DFT results

With SevenNet-0 (machine-learned potential), we obtain for NaLaTi₂O₆ in Fm3̄m a VRH shear modulus G of 93.02 GPa, an isotropic Young's modulus in the Voigt–Reuss–Hill (VRH) scheme of 237.3 GPa, a c11 of 318.4 GPa, a c12 of 105.3 GPa, a c44 of 84.96 GPa and a ν_VRH of 0.276. With PET-OMat-S (machine-learned potential), we obtain for WSiO₄ in F4̄3m (remark: doubtful: the cell is unstable against strain in DFT) a VRH shear modulus G of 7.55 GPa, an isotropic Young's modulus in the Voigt–Reuss–Hill (VRH) scheme of 22.11 GPa, a c11 of 105.4 GPa, a c12 of 103.3 GPa, a c44 of 20.48 GPa and a ν_VRH of 0.465. With PET-OMAD-S (machine-learned potential), we obtain for YAlN₂ in Ima2 a VRH shear modulus G of 31.47 GPa, an isotropic Young's modulus in the Voigt–Reuss–Hill (VRH) scheme of 87.77 GPa, a frequency of the highest optical mode at Γ in the computed cell of 671.3 1/cm, a relative energy vs. R3m ordering of -27.16 meV per atom, a ν_VRH of 0.394 and a longitudinal acoustic velocity (polycrystalline average) of 6.509 km/s. Calculations on PdFe in C2/m with EAM (force field) yield a VRH shear modulus G of 52.71 GPa, an isotropic Young's modulus in the Voigt–Reuss–Hill (VRH) scheme of 143.8 GPa, a ν_VRH of 0.364, a longitudinal acoustic velocity (polycrystalline average) of 4.929 km/s, a speed of sound (shear waves, polycrystal) of 2.278 km/s and a θD^el of 322.7 K. Calculations on In₂Ga₂SbAs₂P in Pmm2 with PET-OMat-S (machine-learned potential) yield a VRH shear modulus G of 28.94 GPa and an isotropic Young's modulus in the Voigt–Reuss–Hill (VRH) scheme of 73.11 GPa. Calculations on BaSrPb₂O₆ in P4/mmm with MACE-MPA-0 (machine-learned potential) yield a VRH shear modulus G of 52.41 GPa, an isotropic Young's modulus in the Voigt–Reuss–Hill (VRH) scheme of 134.9 GPa, a c11 of 206.6 GPa, a c12 of 55.86 GPa, a c13 of 54.31 GPa and a c33 of 209.1 GPa. With vdW-DF-C09, we obtain for anatase HfO2 in I41/amd a VRH shear modulus G of 46.23 GPa, an isotropic Young's modulus in the Voigt–Reuss–Hill (VRH) scheme of 128.3 GPa, a c11 of 370.5 GPa, a c12 of 102.2 GPa and a c13 of 144.1 GPa. Measurements on HfO2 (P21/c) find a shear modulus of 109.2 GPa (powder, sonic resonance at room temperature) and a Young's modulus of 283.6 GPa (powder, sonic resonance at room temperature). With PET-MAD-S 1.6 (machine-learned potential), we obtain for Pd₄Al₃Sn in R3 a VRH shear modulus G of 54.86 GPa, an isotropic Young's modulus in the Voigt–Reuss–Hill (VRH) scheme of 145.4 GPa, a c11 of 214.5 GPa, a c12 of 96.94 GPa, a c13 of 103.5 GPa and a c33 of 212.3 GPa. Calculations on zinc blende CdTe with PBE+D3(BJ) yield a VRH shear modulus G of 12.47 GPa, an isotropic Young's modulus in the Voigt–Reuss–Hill (VRH) scheme of 33.91 GPa, a c11 of 49.96 GPa, a c12 of 35.36 GPa and a c44 of 17.85 GPa. Experiment gives it a shear modulus of 13.9 GPa (polycrystal), a Young's modulus of 36.52 GPa (cubic), a C11 of 56.2 GPa (zinc blende, 77 K), a C12 of 36.1 GPa and a C44 of 20.18 GPa (zinc blende, 298 K). With MACE-MPA-0 (machine-learned potential), we obtain for AuAg₉InSb in Pm a VRH shear modulus G of 18.98 GPa, an isotropic Young's modulus in the Voigt–Reuss–Hill (VRH) scheme of 52.53 GPa, a ν_VRH of 0.384, a longitudinal acoustic velocity (polycrystalline average) of 3.135 km/s, a speed of sound (shear waves, polycrystal) of 1.362 km/s and a θD^el of 171.7 K. With MACE-MPA-0 (machine-learned potential), we obtain for PdCuNiSn in Pmn2₁ a VRH shear modulus G of 41.81 GPa, an isotropic Young's modulus in the Voigt–Reuss–Hill (VRH) scheme of 113.9 GPa, a ν_VRH of 0.362, a longitudinal acoustic velocity (polycrystalline average) of 4.420 km/s, a speed of sound (shear waves, polycrystal) of 2.053 km/s and a θD^el of 282.1 K. Calculations on Ag₂HgSnSe₄ in I4̄2m with PBEsol yield a VRH shear modulus G of 13.26 GPa, an isotropic Young's modulus in the Voigt–Reuss–Hill (VRH) scheme of 36.74 GPa, a c11 of 63.33 GPa, a c12 of 48.55 GPa, a c13 of 48.74 GPa and a c33 of 63.85 GPa. Calculations on wurtzite InAs with PBE (remark: doubtful) yield a VRH shear modulus G of 23.63 GPa, an isotropic Young's modulus in the Voigt–Reuss–Hill (VRH) scheme of 60.98 GPa, a c11 of 82.34 GPa, a c12 of 36.68 GPa, a c13 of 25.24 GPa and a c33 of 97.25 GPa. Measurements on InAs (F-43m) find a shear modulus of 29.5 GPa (isotropic average of measured elastic constants) and a Young's modulus of 74 GPa. Calculations on TlGaAlP₃ in Imm2 with MACE-MPA-0 (machine-learned potential) yield a VRH shear modulus G of 32.86 GPa, an isotropic Young's modulus in the Voigt–Reuss–Hill (VRH) scheme of 86.77 GPa, a ν_VRH of 0.320, a longitudinal acoustic velocity (polycrystalline average) of 5.106 km/s, a speed of sound (shear waves, polycrystal) of 2.626 km/s and a θD^el of 308.4 K. Calculations on Zr₆CoAlSb in P6̄2m with MACE-MPA-0 (machine-learned potential) (remark: doubtful: it relaxed to a cell whose proportions differ from the given one's by over 8%) yield a VRH shear modulus G of 48.59 GPa, an isotropic Young's modulus in the Voigt–Reuss–Hill (VRH) scheme of 127.2 GPa, a frequency of the highest optical mode at Γ in the computed cell of 262.2 1/cm and a relative energy vs. P6̄ ordering of -8.457 meV per atom. Calculations on Sr2NbTiO6 in P4/mmm with MACE-MPA-0 (machine-learned potential) yield a VRH shear modulus G of 90.19 GPa and an isotropic Young's modulus in the Voigt–Reuss–Hill (VRH) scheme of 230.5 GPa. Calculations on In₃Na₅O₄ in I4/mmm with MACE-MPA-0 (machine-learned potential) yield a VRH shear modulus G of 29.78 GPa, an isotropic Young's modulus in the Voigt–Reuss–Hill (VRH) scheme of 71.62 GPa, a ν_VRH of 0.202, a longitudinal acoustic velocity (polycrystalline average) of 4.375 km/s, a speed of sound (shear waves, polycrystal) of 2.672 km/s and a θD^el of 339.3 K. Calculations on B1 ZrN with PET-OMat-S (machine-learned potential) yield a VRH shear modulus G of 129.2 GPa, an isotropic Young's modulus in the Voigt–Reuss–Hill (VRH) scheme of 328.4 GPa, a c11 of 485.1 GPa, a c12 of 115.3 GPa, a c44 of 101.3 GPa and a ν_VRH of 0.271. Experiment gives ZrN (Fm-3m) a shear modulus of 153 GPa (rock salt, average shear modulus), a Young's modulus of 510 GPa (fcc), a C11 of 471 GPa (295 K, neutron scattering), a C12 of 88 GPa (295 K, neutron scattering), a C44 of 138 GPa (295 K, neutron scattering) and a Poisson's ratio of 0.26. With PET-MAD-S 1.6 (machine-learned potential), we obtain for SnGe in F-43m a VRH shear modulus G of 20.51 GPa, an isotropic Young's modulus in the Voigt–Reuss–Hill (VRH) scheme of 54.05 GPa, a c11 of 67.65 GPa, a c12 of 40.28 GPa and a c44 of 26.91 GPa. With PBEsol, we obtain for ordered InAs₀.₂₅Sb₀.₇₅ in P4̄3m a VRH shear modulus G of 21.12 GPa, an isotropic Young's modulus in the Voigt–Reuss–Hill (VRH) scheme of 54.86 GPa, a c11 of 64.32 GPa, a c12 of 35.96 GPa and a c44 of 27.59 GPa. Calculations on CoCu in R3̄m with MACE-MPA-0 (machine-learned potential) yield a VRH shear modulus G of 76.99 GPa, an isotropic Young's modulus in the Voigt–Reuss–Hill (VRH) scheme of 201.4 GPa, a c11 of 331.1 GPa, a c12 of 149.3 GPa, a c13 of 84.37 GPa and a c33 of 292.1 GPa. Calculations on ScSn₂TaO₆ in Amm2 with MACE-MPA-0 (machine-learned potential) yield a VRH shear modulus G of 30.74 GPa, an isotropic Young's modulus in the Voigt–Reuss–Hill (VRH) scheme of 82.88 GPa, a ν_VRH of 0.348, a longitudinal acoustic velocity (polycrystalline average) of 4.540 km/s, a speed of sound (shear waves, polycrystal) of 2.191 km/s and a θD^el of 300.6 K. With SevenNet-0 (machine-learned potential), we obtain for GaBi in F4̄3m (on the lattice of GaSb) a VRH shear modulus G of 10.46 GPa, an isotropic Young's modulus in the Voigt–Reuss–Hill (VRH) scheme of 29.64 GPa, a c11 of 69.59 GPa, a c12 of 53.81 GPa, a c44 of 12.64 GPa and a ν_VRH of 0.416. Calculations on ordered SrIn₀.₈Al₀.₂ in P4/mmm with SevenNet-l3i5 (machine-learned potential) yield a VRH shear modulus G of 11.41 GPa, an isotropic Young's modulus in the Voigt–Reuss–Hill (VRH) scheme of 30.18 GPa, a c11 of 34.77 GPa, a c12 of 24.92 GPa, a c13 of 25.04 GPa and a c33 of 35.12 GPa.